First-principles data

crystal & space group & case & method & result & observed \\
\hline
tetragonal HgBeS$_2$ & I-42d & - & GGA-PBEsol & softest optical mode frequency at q = 0 (negative if unstable) 45.22 cm^-1; ⟨ε$_∞$⟩ 7.470; directionally averaged long-wavelength refractive index 2.733 & - \\
rhombohedral CaAs$_2$S$_4$ & R-3m & - & r2SCAN+D3(BJ) & theoretical band gap 1.33 eV & - \\
rhombohedral NiIrLa$_2$ & R3m & - & optB88-vdW & DOS near E$_F$ (about ±0.2 eV) 0.997 states/eV per atom & - \\
ScTi2Nb3Mo3Ga3 & Cmm2 & - & PET-OMAD-S (machine-learned potential) & E$_f$ -0.31 eV/atom & - \\
half-Heusler IrTaGe & - & -2% biaxial strain in the (110) plane & GGA-PBEsol & theoretical band gap 0.76 eV & unstrained IrTaGe (cubic half-Heusler (LiAlSi-type), F-43m): band gap = 1.64 eV (ceramic, 300 K, UV-vis diffuse reflectance) \\
rhombohedral SnNiPtLa & R3m & - & LDA & E$_f$ -0.71 eV/atom & - \\
orthorhombic Pb$_3$BaS$_4$ & Cmmm & +1.6% uniaxial strain along [010] & PET-MAD-S 1.6 (machine-learned potential) & volume 28.7 Å^3/atom & - \\
tetragonal Sn$_2$Zn$_4$CdMg$_5$ & I4/mmm & +2.4% biaxial strain in the (001) plane & GGA-PBEsol & theoretical band gap 0.00 eV & - \\